Computed values

Task: estimate the DFT-r2SCAN result for NbMn4Mg (F-43m).
Answer: density of states within about 0.2 eV of the Fermi level 0.596 states/eV per atom, spin polarisation near the Fermi level -3.26 % and largest spin moment on one atom 3.760 μB

Q: What does DFT-HSE06 give for PdNi2Zn (P4/mmm)?
A: The net moment is 0.44 μB per atom.

Q: What does DFT-HSE06 give for IrRu7 (Fm-3m)?
A: The density of states within about 0.2 eV of the Fermi level is 0.786 states/eV per atom.

Task: estimate the DFT-HSE06 result for Ti4GaSn (P-6m2) (-3% isotropic strain within the (11-20) plane).
Answer: density of states within about 0.2 eV of the Fermi level 0.608 states/eV per atom, energy relative to the unstrained cell 26.83 meV/atom and mean in-plane stress, positive in tension -9.040 GPa

Q: What does SevenNet-l3i5 (machine-learned potential) give for Sr2Hf3O8 (C2/m)?
A: The volume is 15.4 Å³ per atom.

Q: What does PET-MAD-S 1.6+D3(BJ) (machine-learned potential) give for TaNO (I4_1md) (-4.5% isotropic strain within the (001) plane) (remark: without LO-TO splitting)?
A: The top optical phonon is 811 cm⁻¹.
In the lab, unstrained TaNO (P21/c) shows a highest zone-centre phonon of 835 cm⁻¹ (powder, Raman at ambient conditions).

Q: What does DFT-HSE06 give for BaSr2O3 (P-3m1)?
A: The calculated smallest direct gap is 4.179 eV.

Task: estimate the PET-OMAD-S+D3(BJ) (machine-learned potential) result for Mg2Al2Se3Te2 (P-3m1).
Answer: volume 24.4 Å³ per atom

Task: estimate the revTPSS result for Cd2Ge2AsP2Sb (C2).
Answer: calculated smallest direct gap 0.214 eV

Q: What does DFT-r2SCAN give for Li2GeSe3 (Cc)?
A: The volume is 23.8 Å³ per atom.

Q: What does DFT-r2SCAN give for Fe3Co4Ge2 (P-3m1)?
A: The net moment is 1.60 μB per atom.

Q: What does DFT-PBEsol give for AuIrSe2 (R-3m)?
A: The volume is 21.9 Å³ per atom.

Q: What does HISS+SOC give for K2ZnPbO4 (P2/m)?
A: The volume is 13.9 Å³ per atom.

Task: estimate the r2SCAN+SOC result for AgMn2InTe4 (I-42m).
Answer: largest spin moment on one atom 4.359 μB and largest orbital moment on one atom, in size 0.017 μB

Q: What does DFT-PBEsol give for CaScTaAu2 (I-4m2) (remark: doubtful)?
A: The resistivity at 300 K is 163.5 μΩ cm.

Q: What does PET-OMat-S (machine-learned potential) give for NiTi (P2_1/m) (shear strain of +1.2% between the [100] and [010] directions)?
A: The energy relative to the unstrained cell is 0.484 meV/atom and the shear stress is 0.933 GPa.

Q: What does PET-OMat-S (machine-learned potential) give for hexagonal Mn3Ge (P6_3/mmc) (+2.4% biaxial (0001) strain at constant perpendicular cell length) (remark: without LO-TO splitting)?
A: The top optical phonon is 288 cm⁻¹.

Q: What does PET-MAD-S 1.6 (machine-learned potential) give for LaInF6 (Fm-3m) (+2% isotropic strain within the (001) plane)?
A: The volume is 22.3 Å³ per atom.

Q: What does DFT-HSE06 give for Mo3Rh (Pm-3n)?
A: The calculated band gap is 0.00 eV.

Task: estimate the RPA@r2SCAN result for Sc2Ni2Si (Immm).
Answer: energy of formation -0.66 eV per atom

Task: estimate the DFT-r2SCAN result for GaB3As4 (R3m) (pressure: 10 GPa).
Answer: density of states within about 0.2 eV of the Fermi level 0.061 states/eV per atom

Q: What does DFT-r2SCAN give for MgB2C2 (Pnnm) (shear strain of +3.6% between the [010] and [001] directions)?
A: The energy relative to the unstrained cell is 2.484 meV/atom and the shear stress is 2.401 GPa.

Task: estimate the DFT-HSE06 result for TiN (titanium mononitride) (+1% isotropic strain within the (111) plane).
Answer: volume 9.4 Å³ per atom
When unstrained TiN (Fm-3m) is measured, the volume is 9.51 Å³/atom (diffraction).

Task: estimate the DFT-PBEsol result for La3Y (Pm-3m).
Answer: density 6.257 g/cm³, mean distance to the nearest neighbour 3.620 Å, lattice constant a 5.120 Å, mean distance from La to its 12 nearest neighbours 3.620 Å and mean distance from Y to its 12 nearest neighbours 3.620 Å